According to TASK, tellurantimony (Sb<sub>2</sub>Te<sub>3</sub>) (using the r2SCAN-rVV10 relaxed structure) has a calculated energy band gap of 0.46 eV. When it is measured, the band gap is 0.3 eV (rhombohedral).

According to r2SCANh, EuGa2Se4 [Fddd] has a calculated energy band gap of 1.49 eV.

At the HSE06 level, defect chalcopyrite ZnIn<sub>2</sub>Te<sub>4</sub> shows a calculated energy band gap of 1.71 eV. As measured, ZnIn2Te4 (I-4) has a band gap of 1.4 eV (roughly, a direct gap, at an unstated temperature, by optical absorption).

According to PBE0, GdFe<sub>3</sub>(BO<sub>3</sub>)<sub>4</sub> [R32, #155] has a calculated energy band gap of 4.55 eV.

According to vdW-DF-cx, cristobalite-like BPO<sub>4</sub> has a calculated energy band gap of 7.46 eV.

At the B3LYP level, TlBiTe<sub>2</sub> [R-3m, #166] (using the r2SCAN-rVV10 relaxed structure) shows a calculated energy band gap of 1.08 eV.

According to optB88-vdW, Mn2SiO4 [Pnma] has a calculated energy band gap of 1.35 eV.

According to HSE06, Na<sub>6</sub>Si<sub>3</sub>OS<sub>8</sub> [P2<sub>1</sub>/c, #14] has a calculated energy band gap of 4.54 eV. Measurements on Na6Si3OS8 (monoclinic) find a band gap of 3.57 eV.

According to G0W0@r2SCAN, LiSrBO<sub>3</sub> [P2<sub>1</sub>/c, #14] (geometry optimized with r2SCAN) has a calculated energy band gap of 7.53 eV. In experiments on LiSrBO3 (P21/c), the optical gap is 5.81 eV (powder, sol-gel phosphor host, Gd-doped samples studied, diffuse reflectance).

According to G0W0@r2SCAN, Pb<sub>3</sub>O<sub>4</sub> [P4<sub>2</sub>/mbc, #135] (geometry optimized with r2SCAN) has a calculated energy band gap of 2.51 eV. In experiments on it, the band gap is 2.14 eV (red lead).

According to rVV10, alpha-NbO2 [I41/a] has a calculated energy band gap of 0.44 eV. Experimentally, it has a band gap of 0.88 eV.

At the r2SCAN0 level, CrP4 [C2/c] shows a calculated energy band gap of 1.65 eV.

At the revPBE+D3 level, SrCd2Sb2 [P-3m1] shows a calculated energy band gap of 0.14 eV.

At the HSEsol level, PrB<sub>6</sub> [Pm-3m, #221] (remark: 4f levels left out) shows a calculated energy band gap of 0.00 eV.

At the vdW-DF2 level, K<sub>2</sub>CuIn<sub>3</sub>Se<sub>6</sub> [C2/c, #15] shows a calculated energy band gap of 0.41 eV.

According to r2SCAN0, Cs<sub>2</sub>Cd<sub>3</sub>Te<sub>4</sub> [Ibam, #72] (using the r2SCAN-rVV10 relaxed structure) has a calculated energy band gap of 3.44 eV. Experiment gives it a band gap of 2.45 eV (direct).

At the B3LYP level, NaBa<sub>4</sub>Sb<sub>3</sub>O<sub>12</sub> [Im-3m, #229] shows a calculated energy band gap of 3.61 eV.

According to DD-RSH-CAM, Dy<sub>2</sub>S<sub>3</sub> [Pnma, #62] (geometry optimized with r2SCAN) (remark: 4f levels left out) has a calculated energy band gap of 1.66 eV. Experimentally, it has a band gap of 1.77 eV (orthorhombic).

According to PBEsol, tolbachite (CuCl<sub>2</sub>) has a calculated energy band gap of 0.49 eV.

According to HISS, Sr<sub>4</sub>V<sub>2</sub>O<sub>4</sub>(Se<sub>2</sub>O<sub>5</sub>)(SeO<sub>3</sub>)<sub>4</sub> [Fdd2, #43] (geometry optimized with r2SCAN) has a calculated energy band gap of 4.76 eV. When it is measured, the band gap is 2.66 eV (powder, UV-vis diffuse reflectance).

According to AM05, AgBiP<sub>2</sub>S<sub>6</sub> [P-1, #2] (remark: it relaxed far from the starting structure) has a calculated energy band gap of 1.23 eV. When it is measured, the band gap is 1.7 eV (powder, 295 K, diffuse reflectance).

According to PBE0, cubic TiBr<sub>4</sub> has a calculated energy band gap of 4.90 eV.

At the B3LYP level, K<sub>2</sub>Au<sub>2</sub>SnS<sub>4</sub> [P-1, #2] (using the r2SCAN-rVV10 relaxed structure) shows a calculated energy band gap of 2.98 eV. As measured, it has a band gap of 2.75 eV (triclinic).

According to DD-r2SCANH with spin-orbit coupling, stibnite (Sb<sub>2</sub>S<sub>3</sub>) (using the r2SCAN-rVV10 relaxed structure) has a calculated energy band gap of 1.80 eV. Measurements on it find a band gap of 1.7 eV (antimonite).

According to HSE06, tetragonal scheelite BiVO4 [I41/a] has a calculated energy band gap of 3.41 eV.

At the CAM-B3LYP level, SrCu<sub>2</sub>O<sub>2</sub> [I4<sub>1</sub>/amd, #141] (geometry optimized with r2SCAN) shows a calculated energy band gap of 6.14 eV. As measured, SrCu2O2 (I41/amd) has a band gap of 3.3 eV.

At the PBE level, wurtzite GaN [P63mc] shows a calculated energy band gap of 1.71 eV. Measurements on it find a band gap of 3.4 eV (hexagonal).

At the PBE0 level, Cs<sub>3</sub>Bi<sub>2</sub>I<sub>6</sub>Cl<sub>3</sub> [P-3m1, #164] shows a calculated energy band gap of 3.51 eV. Measurements on it find an optical gap of 2.07 eV.

At the r2SCAN0 level, rock-salt NaCl [Fm-3m] (on the r2SCAN structure) shows a calculated energy band gap of 7.74 eV. In experiments on it, the band gap is 9.0 eV.

At the GLLB-SC level, CuNb<sub>3</sub>O<sub>8</sub> [P2<sub>1</sub>/c, #14] (geometry optimized with r2SCAN) shows a calculated energy band gap of 2.17 eV. Measurements on it find a band gap of 1.3 eV (300 K).

According to HSE06+D3, Cs<sub>4</sub>Ge(P<sub>2</sub>Se<sub>6</sub>)<sub>2</sub> [Pca2<sub>1</sub>, #29] has a calculated energy band gap of 2.17 eV. Measurements on Cs4Ge(P2Se6)2 (orthorhombic) find a band gap of 2.0 eV.

At the HSE06 level, C-type Sc<sub>2</sub>O<sub>3</sub> (geometry optimized with r2SCAN) shows a calculated energy band gap of 5.72 eV. When Sc2O3 (Ia-3) is measured, the band gap is 6.3 eV.